Compound	Space group	Theory	V/N [Å3/atom]	lab value
C1 Si7	P3m1	GFN1-xTB (tight binding)	19	-
Ni1 Pt1 Zr2	P2₁/m	MACE-MPA-0 (machine-learned potential)	18	-
inverse perovskite Ba₃PbO	-	PBEsol	32	volume 32.54 Å³/atom (diffraction)
Hf2Ti2NbC2N3	Imm2	PBEsol	11	-
CoNiSi2	Pmc21	PET-OMAD-S (machine-learned potential)	12	-
Co1 Ge1 Pd1 Si1	P4mm	MACE-MPA-0 (machine-learned potential)	14	-
Cr1 O6 Te1	Pm	PBE+D3(BJ)	14	-
Ag1 Au1	P6̄m2	SevenNet-0 (machine-learned potential)	18	-